First-principles data

rosiaite-type nickel antimonate, at 4.5 GPa
functional: r²SCAN
largest spin moment on one atom: 1.708 μB
lab value: NiSb2O6 (P42/mnm) at ambient pressure: ordered moment 1.6 μB (for Ni, 1.5 K, neutron powder diffraction)

H1 La1 O1 (R-3m, rhombohedral)
functional: r²SCAN
shear modulus (Hill average): 48.99 GPa
Young's modulus (Hill average): 124.4 GPa
elastic constant C11: 173.6 GPa
elastic constant C12: 70.49 GPa
elastic constant C13: 48.97 GPa

carbon disulfide (CS2) (Pa-3, cubic)
functional: rVV10
volume: 15.8 Å³/atom

Cu1 F1 Se1 Sr1 (P4/nmm, tetragonal), on the lattice of SrCuSF
functional: HSEsol
computed band gap: 2.95 eV
lab value: Cu1 F1 Se1 Sr1 (P4/nmm): optical gap 2.8 eV (at an unstated temperature, by optical transmission, on a film)

H6 Pb1 Sr1 (R-3, rhombohedral)
functional: HSE06
remark: doubtful
computed band gap: 0.26 eV

C4 Mo1 Nb1 Si2 (P3m1, trigonal), P3m1 order with 40% unlike pairs
functional: HSE06
density of states within about 0.4 eV of the Fermi level: 0.328 states/eV per atom

InAlB2P4 (I-42m)
functional: r²SCAN
volume: 16.8 Å³/atom

P1 S1 Sb1 (P4/nmm, tetragonal), on the lattice of SbPSe
functional: r2SCAN+D3(BJ)
mean distance to the nearest neighbour: 2.685 Å
mean distance from the S site to its 4 nearest neighbours: 2.750 Å

Ag1 Al3 Ti2 (P6_3/mmc, hexagonal)
functional: WC
net magnetic moment: 0.15 μB/atom

Bi2 I1 In1 S4 (C2/m, monoclinic), -1.5% biaxial strain in the (001) plane
functional: HSE06
computed smallest direct gap: 2.156 eV

Ga5Al2Sb7 (I-4m2)
functional: LAK
remark: doubtful: it includes the strain energy of another functional's geometry
formation energy: -0.26 eV/atom

CaMgCu2As2 (P-3m1)
functional: MACE-MPA-0 (machine-learned potential)
volume: 18.5 Å³/atom

MgCd3Zn2S6 (P3m1), on the lattice of MgCd3Zn2Se6
functional: PBEsol
hole mass (harmonic mean over directions): 0.438 m_e
shear modulus (Hill average): 21.05 GPa
Young's modulus (Hill average): 51.96 GPa
elastic constant C11: 60.49 GPa
elastic constant C12: 20.68 GPa

Br1 Cs1 I6 (R-3m, rhombohedral)
functional: PBEsol
remark: doubtful
reflectance at 589 nm: 38.95 %
extinction coefficient at 589 nm: 1.423

Co1 Y1 Zn4 (F-43m, cubic), at 10 GPa
functional: PBEsol
mean electron effective mass: 0.80 m_e

SrLu2HfO6 (R-3)
functional: PBEsol
volume: 14.7 Å³/atom